First-principles data

Crystal & Space group & Case & Functional & Result & observed \\
\hline
orthorhombic TiZnCu2S4 & Pmn21 & - & PET-OMat-S+D3(BJ) (machine-learned potential) & lowest zone-centre optic mode frequency (negative when imaginary) 44.31 1/cm & - \\
rhombohedral ZrTiCN & R3m & - & MS-PBEl & ΔHf -1.29 eV/atom & - \\
orthorhombic Ga6Ta5 & Cmmm & external pressure of 10 GPa & GGA-PBEsol & average DOS within approximately ±0.4 eV of the Fermi level 0.418 states/eV per atom & - \\
trigonal Al4In2N3As3 & P3m1 & +3% shear, axes [0001] and [1-100] & PET-OMat-S (machine-learned potential) & elastic strain energy 1.362 meV atom⁻¹; shear stress τ 0.804 GPa & - \\
trigonal Pb4GeSi7 & P3m1 & external pressure of 8 GPa & MACE-MPA-0 (machine-learned potential) & V/N 23.5 Å³ per atom & - \\
alpha-CO & P213 & -1.2% uniaxial strain along [001] & rev-vdW-DF2 & strong-absorption onset (α = 10 μm⁻¹) 5.790 eV; reflectivity R(λ = 589 nm) 3.349 %; real refractive index (589 nm) 1.448; optical constant k at λ = 589 nm 0.000; real refractive index (193 nm) 1.596; optical constant k at λ = 193 nm 0.325 & CO (P213): refractive index = 1.3 (film, at 632.8 nm, 20 K, laser interferometry) \\
orthorhombic zinc metatitanate (ZnTiO3) & Pnma & - & r2SCAN meta-GGA & Debye temperature (elastic) 678.6 K & - \\
Ba3La6CoCu2 & P-31m & P-31m order with 67% unlike pairs & GGA-PBEsol & V/N 36.1 Å³ per atom & - \\
Sc3Zn2In & P4/mmm & - & GGA-PBEsol & elastic tensor component C33 104.5 GPa; elastic tensor component C44 71.92 GPa; Poisson's ratio from the Hill-averaged bulk and shear moduli 0.268; longitudinal sound speed in the polycrystalline material 5.053 km/s; vt (polycrystal) 2.846 km/s; Debye temperature (elastic) 352.1 K & - \\
monoclinic SeOI2 & P21/m & fixed SOI2 cell & GW (G0W0@HSE06) & computed energy gap 2.18 eV & - \\
monoclinic Li3PSSe3 & Cm & - & PET-OMAD-S (machine-learned potential) & G_VRH 9.35 GPa; Hill-averaged Young's modulus 25.43 GPa; Poisson's ratio from the Hill-averaged bulk and shear moduli 0.359; longitudinal sound speed in the polycrystalline material 3.709 km/s; vt (polycrystal) 1.739 km/s; Debye temperature (elastic) 209.5 K & - \\
rhombohedral Al3Fe3Si & R-3m & - & PET-OMat-S (machine-learned potential) & ΔHf -0.33 eV/atom & - \\